Simulation summary

- Be2SrAs2 (P-3m1): DFT-PBEsol bulk modulus 71 GPa
- cubic MgGa3O (magnesium gallium oxide) (Pm-3m, cubic): DFT-HSE06 density of states within about 0.2 eV of the Fermi energy 0.294 states/eV per atom
- Rb2TiF4Cl2 (C2/m): optB86b-vdW (remark: doubtful: it relaxed to a cell whose proportions differ from the given one's by over 8%) theoretical band gap 3.26 eV
- orthorhombic HfPbO4 (hafnium lead oxide) (Pmmm, orthorhombic): DSH theoretical smallest valence-to-conduction band gap at the same k-point 2.616 eV
- tetragonal Sc-Co-In compound Sc2CoIn (P4/mmm, tetragonal), -1% biaxial strain parallel to (100): DFT-r2SCAN lattice parameter c 7.034 Å, ρ 5.809 g cm⁻³, average nearest-neighbour interatomic distance 2.835 Å, shortest Sc nearest-neighbour distance 2.756 Å, longest Sc–X distance (X = first-shell neighbor) 3.302 Å, lattice strain perpendicular to the (100) planes 0.756 %
- monoclinic Ru4CN2O (P2/m, monoclinic): DFT-PBEsol frequency of the lowest Γ-point optical mode (negative values denote imaginary frequencies) -334.4 cm^-1
- rhombohedral MgZnO2 (magnesium zinc oxide) (R-3m, rhombohedral): DFT-PBEsol (remark: without LO-TO splitting) top zone-centre optical mode 535 cm^-1
- tetragonal Zr4AuGe (zirconium gold germanide) (I422, tetragonal): PET-OMAD-S (machine-learned potential) frequency of the lowest Γ-point optical mode (negative values denote imaginary frequencies) 74.80 cm^-1
- orthorhombic scandium oxysulfide (Immm, orthorhombic): DFT (LDA) electron effective mass 0.62 m₀
- Rb2CdZnSb2 (P-6m2): DFT-HSE06 theoretical smallest valence-to-conduction band gap at the same k-point 0.501 eV, orientationally averaged effective hole mass (harmonic average) 0.127 m₀
- NaLaAuSb (F-43m), on the lattice of NaLaAuBi: HSEsol theoretical smallest valence-to-conduction band gap at the same k-point 0.662 eV
- tetragonal BaScTe2F (P4/mmm, tetragonal): PET-MAD-S 1.6 (machine-learned potential) (remark: without LO-TO splitting) top zone-centre optical mode 260 cm^-1
- zincblende beryllium oxide: r²SCAN0 theoretical band gap 10.03 eV; vs lab value: BeO (wurtzite, P63mc): band gap = 10.6 eV
- tetragonal dimanganese boride (I4/mcm, tetragonal): MS0 density of states within about 0.2 eV of the Fermi energy 0.780 states/eV per atom
- triclinic CaGe2O5, -2% biaxial strain parallel to (100): DFT-HSE06 a-axis length 5.492 Å, b-axis lattice constant 5.409 Å, lattice parameter c 6.766 Å, ρ 4.960 g cm⁻³, average nearest-neighbour interatomic distance 1.822 Å, shortest Ge nearest-neighbour distance 1.736 Å; vs lab value: CaGe2O5 (P-1): c = 6.862 Å (powder X-ray diffraction, on the paper's own axes); unstrained CaGe2O5 (phase not stated): density = 4.86 g/cm³
- V2Se5 (C2/c): PET-OMat-S (machine-learned potential) Voigt–Reuss–Hill shear modulus 24.01 GPa, aggregate Young's modulus Y (VRH) 63.16 GPa, maximum zone-centre vibrational frequency of the computational cell 284.7 cm^-1, VRH Poisson's ratio 0.315, longitudinal wave velocity of the polycrystalline aggregate 4.022 km/s, polycrystalline shear wave velocity 2.089 km/s
- beta-tin germanium (I4_1/amd, tetragonal): DFT-HSE06 cell volume per atom 18.6 Å³ per atom; vs lab value: Ge (Fd-3m): volume = 22.63 Å³/atom (diffraction)
- Ca4PI5 (C2/m): DFT-PBEsol bulk modulus 21 GPa
- monoclinic Au-Zn compound Au5Zn (P2/m, monoclinic): DFT-r2SCAN density of states within about 0.4 eV of the Fermi energy 0.270 states/eV per atom, maximum zone-centre vibrational frequency of the computational cell 159.6 cm^-1
- TaRu2Si (P4/mmm): DFT-PBEsol cell volume per atom 13.8 Å³ per atom
- BeZn2Te3 (Cc): DFT-PBEsol average distance between Zn and its 4 nearest neighbours 2.620 Å
- chalcopyrite magnesium germanium phosphide, +2.25% shear, axes [100] and [001]: LC-ωPBE+SOC (remark: without LO-TO splitting) top zone-centre optical mode 434 cm^-1
- cubic Ti-Pd-In compound TiPd2In (Fm-3m, cubic): DFT-PBEsol frequency of the lowest Γ-point optical mode (negative values denote imaginary frequencies) 86.70 cm^-1
- trigonal Co2InGe2 (cobalt indium germanide) (P-3m1, trigonal): DFT-PBEsol cell volume per atom 14.9 Å³ per atom